Calculated properties

According to DFT-HSE06, a sheet of GeS in P3m1 (3 layers) has a theoretical band gap Eg of 0.89 eV. Experimentally, GeS (Pnma) has a band gap of 1.6 eV (nanostructure, 60 layers, absorption edge). According to r²SCAN+rVV10, rhombohedral LiInSe2 in R-3m, #166 has a theoretical band gap Eg of 1.26 eV. In the lab, LiInSe2 (Pna21) shows a band gap of 2.83 eV (300 K, UV-vis-NIR transmission).